Crystal	Symmetry	System	Method	Result	experiment
CdAu$_5$Al	#123	-	DFT-r2SCAN	density 14.66 g/cm³; mean distance to the nearest neighbour 2.693 Å; lattice constant a 4.258 Å; lattice constant c 7.022 Å; mean distance from the Cd site to its 12 nearest neighbours 2.966 Å	-
YNi$_2$B$_2$C	#139	-1.2% equibiaxial strain in (100)	DFT-r2SCAN	density of states within about 0.2 eV of the Fermi level 0.467 states/eV per atom; Drude plasma energy (mean over directions) 4.758 eV; resistivity times mean free path, ρλ (mean over directions) 9.943 10⁻¹⁶ Ω m²; energy relative to the unstrained cell 2.548 meV/atom; mean in-plane stress, positive in tension -3.521 GPa	unstrained YNi2B2C (I4/mmm): plasma energy = 4.25 eV (by reflectance and electron energy loss)
Sc2AsS	C2/m	-	r²SCAN-L	volume 19.1 Å³ per atom	-
Al$_4$N$_3$P	#6	+1.5% equibiaxial strain in (001)	TPSS	volume 12.9 Å³ per atom	-